[GGA-PBE] wurtzite CdSe [P63mc]: hole mass (harmonic mean over directions) = 0.171 m_e, shear modulus (Hill average) = 14.68 GPa, Young's modulus (Hill average) = 39.74 GPa, elastic constant C11 = 65.84 GPa, elastic constant C12 = 37.71 GPa [measured: hole mass = 0.6 m_e (density-of-states), shear modulus = 15.3 GPa, Young's modulus = 41 GPa (polycrystal, 298 K), C11 = 74.1 GPa, C12 = 45.16 GPa (hexagonal, single crystal, 298 K)]
[LDA] W2Mo2Se3Te5 [P3m1], +2% uniaxial strain along [0001]: hole mass (harmonic mean over directions) = 0.739 m_e
[mBJ] LaBiGa2O6 [P4/mmm], 9 GPa (remark: doubtful): hole mass (harmonic mean over directions) = 1.361 m_e
[GLLB-SC] In2SeS [P-3m1]: hole mass (harmonic mean over directions) = 0.276 m_e
[GGA-PBEsol] Mg4PbSiO8 [F-43m] (remark: doubtful): hole mass (harmonic mean over directions) = 3.485 m_e
[GGA-PBE] SnO2 [P6222], on the lattice of TiO2 (remark: doubtful): hole mass (harmonic mean over directions) = 5.391 m_e
[GGA-PBE] TaNbO5 [Pmm2], -3% uniaxial strain along [001], other dimensions held: hole mass (harmonic mean over directions) = 2.003 m_e, energy relative to the unstrained cell = 14.47 meV/atom, uniaxial stress, positive in tension = -12.04 GPa
[PW91] CdMn2ZnTe4 [R3m], under uniaxial strain of +1.6% in the [11-20] direction: hole mass (harmonic mean over directions) = 0.204 m_e, largest spin moment on one atom = 4.717 μB
[r²SCAN] Ca2SrP2O8 [R-3m], +1.2% uniaxial strain along [0001] (remark: doubtful): hole mass (harmonic mean over directions) = 1.979 m_e
[GGA-PBE] HfSi2N4 [R3m] (remark: doubtful): hole mass (harmonic mean over directions) = 1.240 m_e
[GGA-PBE] Ba3Ti2SnO9 [P4/mmm] (remark: doubtful): hole mass (harmonic mean over directions) = 1.207 m_e
[vdW-DF-cx] GaIn2BP4 [Pm] (remark: doubtful: the gap is so narrow that the bands may be inverted): hole mass (harmonic mean over directions) = 0.169 m_e
[r²SCAN] zinc-blende AlP, [110]–[001] shear strain: +0.75%: hole mass (harmonic mean over directions) = 0.365 m_e, energy relative to the unstrained cell = 0.244 meV/atom, shear stress = 0.507 GPa
[GGA-PBE] Mg2GeO4 [P-3m1], (0001) biaxial strain, ε = -1% (remark: doubtful): hole mass (harmonic mean over directions) = 5.611 m_e
[GGA-PBE] wurtzite InP: hole mass (harmonic mean over directions) = 0.126 m_e [measured: InP (P63mc): hole mass = 0.25 m_e (nanostructure, in the basal plane, magneto-photoluminescence up to 29 T)]
[r2SCAN+D3(BJ)] AlB3N4 [Imm2], at 1 GPa (remark: doubtful): hole mass (harmonic mean over directions) = 1.135 m_e
[LDA] ZnSiN2 [R3m]: hole mass (harmonic mean over directions) = 0.647 m_e, shear modulus (Hill average) = 98.74 GPa, Young's modulus (Hill average) = 254.2 GPa, elastic constant C11 = 357.9 GPa, elastic constant C12 = 130.4 GPa
[GGA-PBEsol] In2GaAlO6 [Cm] (remark: doubtful): hole mass (harmonic mean over directions) = 2.041 m_e
[PBE+D3(BJ)] In3GaTe2Se2 [P3m1], under uniaxial strain of -0.5% in the [1-100] direction (remark: doubtful: the gap is so narrow that the bands may be inverted): hole mass (harmonic mean over directions) = 0.073 m_e
[GGA-PBE] Mg2Cd2SSeTe2 [Pmm2] (remark: doubtful): hole mass (harmonic mean over directions) = 0.308 m_e
[GGA-PBE] γ-MgH2 [Pbcn], +1% biaxial strain in the (001) plane: hole mass (harmonic mean over directions) = 1.057 m_e, energy relative to the unstrained cell = 0.507 meV/atom, mean in-plane stress, positive in tension = 0.968 GPa
[mBJ] ZrI4 [P-43m], +2% biaxial strain in the (001) plane, other dimensions held (remark: doubtful): hole mass (harmonic mean over directions) = 2.275 m_e
[r²SCAN] SnSiO4 [I41md], -2.4% biaxial strain in the (001) plane: hole mass (harmonic mean over directions) = 1.319 m_e, energy relative to the unstrained cell = 15.16 meV/atom, mean in-plane stress, positive in tension = -10.15 GPa
[WC] HfSiC2 [P6_3mc]: hole mass (harmonic mean over directions) = 0.382 m_e